| Crystal | Symmetry | Case | Theory | Result | experiment |
|---|---|---|---|---|---|
| PdNi7Ge4Si4 | Pm | +0.8% uniaxial strain along [001] | PET-MAD-S 1.6 (machine-learned potential) | volume 13 Å³ per atom | - |
| MnFeNi₂P₂ | Pmn2₁, no. 31 | +1% isotropic strain within the (001) plane | PET-OMat-S (machine-learned potential) | volume 11 Å³ per atom | - |
| MgCd₄ZnS₆ | P3m1, no. 156 | -2.4% isotropic strain within the (101̄0) plane | r2SCAN | volume 23 Å³ per atom | - |
| CoFe | Cmmm, no. 65 | - | LDA | magnetic moment 2.1 μB per atom | CoFe (phase not stated): saturation moment per atom 2.4 μB (293 K) |
| ordered Hf₀.₂₅Ti₀.₇₅O₂ | Immm, no. 71 | +2.4% isotropic strain within the (001) plane | PET-MAD-S 1.6 (machine-learned potential) | volume 11 Å³ per atom | - |
| TiRuO₄ | P4̄2₁m, no. 113 | +1% isotropic strain within the (100) plane | r2SCAN | volume 11 Å³ per atom | - |
| ordered Mg₀.₂₅Cd₀.₁₂₅Zn₀.₆₂₅O | Cm, no. 8 | +1% isotropic strain within the (001) plane | LDA | electron effective mass 0.20 electron masses | - |
| B2 NiAl | Pm3̄m, no. 221 | +2% uniaxial strain parallel to [110] | PET-OMat-S (machine-learned potential) | volume 12 Å³ per atom | unstrained NiAl (Pm-3m): volume 11.96 Å³/atom (diffraction) |